First-principles data

As measured, unstrained Cu2ZnSiS4 (Pmn21) has a volume of 18.26 Å³/atom (296 K, diffraction). Calculations on wurtz-kesterite copper zinc silicon sulfide (under biaxial strain of +2.4% in the (100) plane) with r²SCAN+D3(BJ) yield a volume of 18 Å³/atom.
Calculations on omega-tantalum with DFT-r2SCAN (remark: without LO-TO splitting) yield a top optical phonon of 154 cm-1.
Calculations on DySc4 in I4/mmm with DFT-PBEsol yield a calculated band gap of 0.0 eV.
Calculations on GaAlPN in Pmm2, #25 with DFT-HSE06 (remark: doubtful) yield a calculated band gap of 0.4 eV.
With rVV10, we obtain for V2TiS5Te in P3m1, #156 a net moment of 0.2 μB/atom.
With PET-MAD-S 1.6 (machine-learned potential), we obtain for In8PAs3Sb4 in R3m, #160 an energy of formation of -0.3 eV/atom.
In experiments on TaPd3 (I4/mmm), a = 3.89 Å (TiAl3 type (DO22)). Calculations on D022 TaPd3 in I4/mmm, #139 with DFT-r2SCAN yield a density of 13.68 g/cm³, a mean distance to the nearest neighbour of 2.754 Å, a lattice constant a of 3.895 Å, a lattice constant c of 8.006 Å and a mean distance from the Pd site to its 12 nearest neighbours of 2.780 Å.
Calculations on Cu3Au-type TaIr3 (at 2 GPa) with DFT-r2SCAN (remark: without LO-TO splitting) yield a top optical phonon of 180 cm-1.
With N12, we obtain for K2ZnSiTe4 in I-42m a volume of 32 Å³/atom.
Calculations on chromium platinum sulfide (CrPtS2) in R-3m, #166 with DFT-PBEsol yield a lowest optical phonon at the zone centre (negative if imaginary) of 100.2 cm⁻¹.
With BLYP, we obtain for GaAlB2N4 in R3m, #160 a mean electron mass of 0.45 m_e.
With DFT-r2SCAN, we obtain for the Ta-Ru-Al compound Ta2Ru3Al in P4/mmm, #123 a density of 12.84 g/cm³, a mean distance to the nearest neighbour of 2.676 Å, a lattice constant a of 3.116 Å, a lattice constant c of 9.219 Å and a mean distance from the Ta site to its 14 nearest neighbours of 2.877 Å.